When the (221) surface of Hf3Ag (space group Pm-3m) is calculated with r²SCAN, the surface energy per unit area is 1.85 J m-2.
We ran r²SCAN, of the electrons alone, at long wavelengths on InAlS$_3$ (space group P6$_1$, #169) and found that its double refraction is 0.054 and its refractive index is 2.237.
When Ta4CoSi (space group P4/nbm) is calculated with r²SCAN (remark: the magnetic order is undecided), the highest magnetic moment on any atom is 0.45 μB, the magnetisation μ$_{0M}$ is 0.00 T, the modulus of the electron spin polarization P(E$_F$) is 0.00 % and the energy of the lowest non-ferromagnetic order relative to the ferromagnetic state is -1 meV per magnetic atom.
We ran r²SCAN on Hf$_2$ZrO (space group Cc, #9) and found that its magnetic moment is 0.00 Bohr magnetons per atom.
We ran Boltzmann equation in PET-MAD, on a structure that the potential relaxed and DFT didn't on HgAl$_2$GeSb$_4$ (space group I-42m, #121) (temperature: 300, grain: 50) and found that its direction-averaged κ$_L$ for 50 nm grains at 300 K from the phonon BTE with an MLIP is 1.96 W/mK.
We ran r²SCAN, from the Fermi surface on YZnGa2 (space group Cmcm) and found that its average plasma frequency ω$_p$ is 4.50 eV.
When La4Al3O10 (space group I4/mmm) is calculated with r²SCAN, the magnetic moment is 0.00 Bohr magnetons per atom.
When BaMgSnWO$_6$ (space group R3m, #160) is calculated with r²SCAN, the mean atomic volume is 13.4 Å³/atom.
We ran r²SCAN+rVV10 on wurtzite GeSi and found that its bulk modulus B is 86 GPa.
We ran r²SCAN+D4 on Sb$_4$TeS$_5$ (space group Pmn2$_1$, #31) and found that its bulk modulus B is 21 GPa.
We ran r²SCAN, for the best-conducting or the mean polarisation on rhombohedral nickel trifluoride (space group R-3c, #167) and found that its lowest plasmon energy for the electric field along the most conductive direction or averaged over directions is 1.68 eV.
We ran r²SCAN with the coupling to phonons on Pr$_6$OsTe$_2$ (space group P-62m, #189) and found that its Sommerfeld constant γ from r2SCAN is 25.27 mJ/(mol K²).
We ran r²SCAN on TlNi3ScHf3Te8 (space group P3m1) and found that its bulk modulus B is 27 GPa.
When TiW6Re3 (space group R-3m) is calculated with r²SCAN, from the optical spectrum, the ω$_p$,intra is 4.29 eV.
When B1 lanthanum monotelluride is calculated with r²SCAN+rVV10, the mean atomic volume is 33.7 Å³/atom. As measured, it has a volume of 33.32 Å³/atom (diffraction).
When AgUS$_3$ (space group C2/m, #12) is calculated with r²SCAN, the E$_{form}$ is -1.15 eV atom⁻¹.